Computed values

monoclinic GaB2N2Sb [Cm] by optB88-vdW => calculated band gap 0.00 eV
AlN by HSE06 => calculated band gap 5.70 eV [experiment: band gap = 6.2 eV (2H, direct)]
TaNbN2 [Imm2], -1.5% biaxial strain in the (001) plane by HSE06@PBE => calculated band gap 0.85 eV
orthorhombic V2TaNbO8 [Imm2], uniaxial strain ∥ [010]: -2.4%, transverse dimensions constant by PBE => calculated band gap 0.00 eV
tetragonal BaPbZr2O6 [P4/mmm] by r²SCAN0 => calculated band gap 5.67 eV
orthorhombic ordered Ge0.25Si0.75 [Pmn21] by HSE06@PBE => calculated band gap 1.08 eV
trigonal ordered Mg0.25Zn0.75S [P3m1] by HSE06 => calculated band gap 3.59 eV [experiment: Mg0.25Zn0.75S (alloy, P63mc): band gap = 3.95 eV (film, 300 K, optical transmission)]
tetragonal SnSi2 [I-4m2], (110)-plane biaxial strain: -1.6% by HSE06 => calculated band gap 0.72 eV
monoclinic Ta2W2CN3 [Cm] by LAK => calculated band gap 0.00 eV
monoclinic SnPbCd2Zn4Te8 [Pm], (010)-plane biaxial strain: -2.4% by revTPSS => calculated band gap 0.94 eV
orthorhombic Al2B2N3Sb [Amm2] by r²SCAN+rVV10 => calculated band gap 0.00 eV
tetragonal Sb2Te [P4/nmm] by r²SCAN+D3(BJ) => calculated band gap 0.00 eV
rhombohedral ScBO3 [R-3c], lattice parameters set to AlBO3 values by PBEsol+U => calculated band gap 4.85 eV
trigonal Al2B2N3As [P3m1], lattice parameters set to Al2B2N3P values by TPSS => calculated band gap 0.00 eV
HfSn3O8 [C2/m] by HSE06@PBE => calculated band gap 3.71 eV
rhombohedral KLiNb2O6 [R3], lattice parameters set to LiAgNb2O6 values by HSE06@PBE => calculated band gap 5.65 eV
In2BPSb2 [P3m1] by r2SCAN => calculated band gap 0.00 eV
WMo6 [R-3], -2% biaxial strain in the (0001) plane by PBE => calculated band gap 0.00 eV
monoclinic Fe5Co2Ni3 [P2/m] by LDA => calculated band gap 0.00 eV
trigonal Ir7Ge2Si2 [P3m1] by vdW-DF2 => calculated band gap 0.00 eV
anatase VO2, lattice parameters set to TiO2 values by PBEsol => calculated band gap 0.00 eV [experiment: unstrained VO2 (phase not stated): band gap = 0.67 eV (semiconducting state, below transition)]
CuAu-ordered Ga2AsSb [P-4m2], -1.2% biaxial strain in the (001) plane by PBE0 => calculated band gap 1.16 eV [experiment: unstrained GaAs0.5Sb0.5 (alloy, F-43m): band gap = 0.81 eV]
hexagonal ordered Ta0.5Nb0.5C [P-6], (0001)-plane biaxial strain: -1.6% by LAK => calculated band gap 0.00 eV
orthorhombic ordered Ge0.25Si0.75O2 [Cmmm], uniaxial strain ∥ [010]: -1.5% by HSE06+D3(BJ) => calculated band gap 5.74 eV